Computed values

1. PtTiSe2Te2 (Pm), Bi-for-Te substitution (Bi_Te) (next to 1 Pt and 2 Ti), 1 in every 8 substituted: DFT-LDA density of states within about 0.4 eV of the Fermi energy 0.339 states/eV per atom
2. bismuth orthophosphate(001) (Cmcm), 3.6-Å-thick slab: HSE06@PBE conduction band minimum below the vacuum level 3.60 eV
3. GaBiO3(11-20) (R3c), 5.5-Å-thick slab: GGA-PBEsol surface energy 0.77 J/m²
4. 2H-molybdenum(IV) telluride, nanosheet, 1-layer slab: rev-vdW-DF2 conduction-band effective mass 0.58 m_e
5. Co6Ru (C2/m): PET-OMat-S (machine-learned potential) formation enthalpy 0.10 eV per atom
6. WNbSi4, (010) slab, ~12 Å slab cut parallel to the {001} planes of the tetragonal parent structure: r²SCAN density of states within about 0.2 eV of the Fermi energy 0.375 states/eV per atom
7. SnBiSbSe4 (R3m), neutral Se-on-Sn antisite, 28-atom cell, from the pure elements: revTPSS (remark: doubtful: it includes the strain energy of another functional's geometry) defect formation energy 1.65 eV
8. cobalt ferrite (Fd-3m): r²SCAN density of states within about 0.4 eV of the Fermi energy 0.957 states/eV per atom, spin polarisation of the electronic states near the Fermi level 12.99 %, largest single-site spin moment (m_max) 2.990 μ_B
9. GaBP2 (R3m), (11-20) surface, 3.5 Å film: DFT-LDA surface energy 0.72 J/m²
10. L12 NiFe3(111), 6.0-Å-thick slab: PET-OMat-S (machine-learned potential) surface energy 2.14 J/m²
11. PbSbAsO6 (P312), (11-20) surface, 7.8 Å film: GGA-PBE ⟨d_NN⟩ 1.916 Å, height difference between the highest and lowest nuclei in the film 7.659 Å, minimum nearest-neighbour distance 1.715 Å
12. wurtzite CdS (P63mc), (10-10) surface, 10.7 Å film: GGA-PBE VBM depth below vacuum 5.89 eV [measured: CdS (P63mc): ionisation energy = 7.26 eV (photoemission)]
13. α-elemental iron(111), 5.6-Å-thick slab: GGA-PBE density of states within about 0.2 eV of the Fermi energy 1.208 states/eV per atom, spin polarisation of the electronic states near the Fermi level -45.71 %, largest single-site spin moment (m_max) 3.041 μ_B
14. Ti2ZnSn (Pmmm), (110) surface, 11.8 Å film: r²SCAN workfunction 4.24 eV
15. Sb4Se3Te3 (Pm): PBE+D3(BJ) atomic volume 29.2 Å3/atom
16. AlCaSi, (11-20) slab, film thickness ~10 Å, plane indexed on the ordered lattice, Ba replacing the outermost Ca atoms: GGA-PBEsol workfunction 3.12 eV
17. strontium acetylide-II (C2/c): LAK computed largest E_g near the Fermi energy 2.644 eV, computed energy separation between the highest filled and lowest empty states 2.644 eV
18. Sn2Pb3SSe4(11-20) (R3m), 4.2-Å-thick slab: r²SCAN computed energy band gap 1.56 eV
19. Ga2TeSe (Cm), nanosheet, 2-layer slab: PBE+D3(BJ) (remark: doubtful) conduction band minimum below the vacuum level 3.99 eV
20. WSiGe (P3_212): r²SCAN atomic volume 14.2 Å3/atom
21. PdNiGe2 (Pmn21), (100) surface, 3.6 Å film: GGA-PBE surface energy 1.01 J/m²
22. IrScSi3 (I4mm): MACE-MPA-0 (machine-learned potential) atomic volume 16.2 Å3/atom
23. TiHfN (Cmmm): RPBE (remark: doubtful: it includes the strain energy of another functional's geometry) formation enthalpy -1.13 eV per atom
24. HfSr2O4(010) (Pbam), 5.2-Å-thick slab: GGA-PBE VBM depth below vacuum 4.04 eV
25. carborundum(10-10) (P6_3/mmc), 12.4-Å-thick slab: GGA-PBEsol density of states within about 0.2 eV of the Fermi energy 0.357 states/eV per atom
26. VHfN2 (P-6m2): MACE-MPA-0 (machine-learned potential) formation enthalpy -1.33 eV per atom
27. CoCu2S4 (Imma): SevenNet-0 (machine-learned potential) transverse sound velocity v_t of the polycrystalline aggregate 2.300 km s⁻¹, elastic-constant Debye temperature T_D 306.8 K
28. Ga2Ca(10-10) (P6_3/mmc), 3.8-Å-thick slab: r²SCAN ⟨d_NN⟩ 2.639 Å, height difference between the highest and lowest nuclei in the film 2.033 Å, minimum nearest-neighbour distance 2.376 Å
29. Sc3Al2N5 (C2/m), (110) surface, 11.6 Å film: r²SCAN (remark: doubtful: it includes the strain energy of another functional's geometry) surface energy 2.87 J/m²
30. B2 TiRu(110) (Pm-3m), 8.6-Å-thick slab: GGA-PBE density of states within about 0.2 eV of the Fermi energy 0.718 states/eV per atom
31. Ni2Co2SiGe (Pm), neutral antisite Co on the Ge sublattice (Co_Ge) (next to 6 Co and 4 Ni), simulation box of 24 atoms: r²SCAN density of states within about 0.4 eV of the Fermi energy 0.584 states/eV per atom, spin polarisation of the electronic states near the Fermi level -39.64 %, total spin moment m_s of the cell 12.99 μ_B, largest single-site spin moment (m_max) 2.183 μ_B
32. Al6GaYIn4N12 (P1), neutral antisite Ga on the In sublattice (Ga_In) (site 1 of 4), 24 atoms per supercell, pure elements as reference: GGA-PBE (remark: doubtful: it includes the strain energy of another functional's geometry) defect formation energy -1.15 eV